{"formula": "TaNbN2", "sg": "Pmm2", "case": "at 1.5 GPa", "xc": "MACE-MPA-0 (machine-learned potential)", "atomic volume [A^3/atom]": 11}
{"formula": "AlBNP", "sg": "Cm, No. 8", "case": "-0.5% uniaxial strain along [001]", "xc": "PET-OMAD-S (machine-learned potential)", "atomic volume [A^3/atom]": 12}
{"formula": "BN", "sg": "Fmm2, No. 42", "case": "at 4 GPa", "experimental value": "BN (F-43m) at ambient pressure: volume 5.91 Å³/atom (diffraction)", "xc": "LDA", "atomic volume [A^3/atom]": 8}
{"formula": "GaAlP2", "sg": "P3m1, No. 156", "xc": "r²SCAN", "atomic volume [A^3/atom]": 20}
{"formula": "Y3Al2BN6", "sg": "P3m1, No. 156", "xc": "LAK", "atomic volume [A^3/atom]": 14}
{"formula": "B2 YAu", "experimental value": "volume 22.54 Å³/atom (diffraction)", "xc": "PBEsol", "atomic volume [A^3/atom]": 22}
{"formula": "HfTiO4", "sg": "Pc, No. 7", "case": "-0.75% uniaxial strain along [001]", "xc": "r²SCAN", "atomic volume [A^3/atom]": 11}
{"formula": "Ca3In2", "sg": "P4/mbm, No. 127", "xc": "AM05", "atomic volume [A^3/atom]": 31}
{"formula": "Zn2STe", "sg": "P-4m2, No. 115", "case": "-1% biaxial strain in the (001) plane", "xc": "PBE", "atomic volume [A^3/atom]": 24}
{"formula": "WMoSe2Te2", "sg": "P3m1, No. 156", "case": "+1.5% uniaxial strain along [11-20]", "xc": "rev-vdW-DF2", "atomic volume [A^3/atom]": 23}
{"formula": "alpha-CsPbBr3", "case": "+3% uniaxial strain along [110]", "experimental value": "unstrained CsPbBr3 (Pm-3m): volume 40.45 Å³/atom (diffraction)", "xc": "PET-OMAD-S (machine-learned potential)", "atomic volume [A^3/atom]": 41}
{"formula": "HgGaSSe", "sg": "P-6m2, No. 187", "xc": "r2SCAN+D3(BJ)", "atomic volume [A^3/atom]": 27}
{"formula": "NiInSi", "sg": "I4mm, No. 107", "xc": "PBEsol", "atomic volume [A^3/atom]": 16}
{"formula": "Ag3Ga4", "sg": "Amm2, No. 38", "xc": "PET-MAD-S 1.6 (machine-learned potential)", "atomic volume [A^3/atom]": 18}
{"formula": "MgGePBi", "sg": "R3m, No. 160", "case": "+0.8% uniaxial strain along [1-100]", "xc": "PBE", "atomic volume [A^3/atom]": 26}
{"formula": "AgIn", "sg": "P4/mmm, No. 123", "case": "started as P4/mmm", "xc": "r²SCAN", "atomic volume [A^3/atom]": 20}